First-principles data

Formula	Space group	System	measured	Functional	Remark	Theoretical band gap Eg [eV]
LiRbKSb	F-43m	-	-	HSEsol	-	0.55
Rb₄RhO₄	C2/m	-	-	SCAN0	-	3.47
LaInSe₂	Pmn2₁	-	-	TM	-	1.27
ZnSiPAs	I212121	-	-	ωB97X	-	6.18
Cu₃PSe₄ (copper selenophosphate)	P4̄3m	(001) biaxial strain, ε = -0.5%	Cu3PSe4 (Pmn21): optical gap = 1.4 eV (at room temperature, by diffuse reflectance, on a powder)	HSE	doubtful	0.31
SiGe	P4̄m2	-	Si0.5Ge0.5 (alloy, amorphous): optical gap = 1.43 eV (film, hydrogenated a-Si,Ge:H, about 50 at.% Ge, magnetron sputtered, Tauc plot)	r²SCAN	-	0.58
CuCNSe	R3m	-	-	GW (G₀W₀@HSE06)	-	3.37
Be₂SSe	P4̄m2	+1.6% uniaxial deformation along [110], cell otherwise fixed	-	HSE	-	3.46
Ga₄P₂AsSb	Pmm2	-	-	HSE06@PBE	-	1.14
InBiO₄	P2/c	-	-	HSE	-	1.28
MgHf₃N₄	Pm3̄m	-	-	WC	-	0.00
Cs₂PdF₆	Fm3̄m	-	-	HSE06@PBE	-	4.48
scheelite-type barium tungstate	I4₁/a	-	-	HSE12s	-	6.42
NiAs-type beryllium selenide	-	-	BeSe (F-43m): band gap = 4.0 eV	HSE06+D3(BJ)	-	1.09
Ti₂InC	R3m	-	Ti2InC (P63/mmc): band gap = 0 eV (a metal, no gap)	r²SCAN	-	0.00
CdHg₂ZnTe₄	P4̄m2	(110) biaxial strain, ε = +1%	-	GW (G₀W₀@HSE06)	-	0.82
Pb4CdS3Se2	I4mm	on the lattice of Pb4MgS3Se2	-	GGA-PBEsol	doubtful: the gap is so narrow that the bands may be crossed or inverted	0.06
InGaSSe	P6₃mc	-	-	HSE06+D3	-	1.65
CsK₃AuCl₃	Pm3̄m	-	-	HSE	-	4.46
Sn2SeTe	P4/nmm	on the lattice of Pb2SeTe	-	LDA	-	0.00
Al₅P₂As₂Bi	R3m	-	-	r²SCAN+SOC	-	0.00
POFCl₂	P2₁/c	at 2 GPa	-	DD-RSH-CAM	-	9.74
Ba2SrW2O9	R-3m	+1.12% shear strain between [1-100] and [0001]	-	SCAN0	-	5.12
HfSiO4	I41/amd	+3% shear strain between [110] and [001]	unstrained HfSiO4 (amorphous): band gap = 6.0 eV	RS-DDH	-	7.97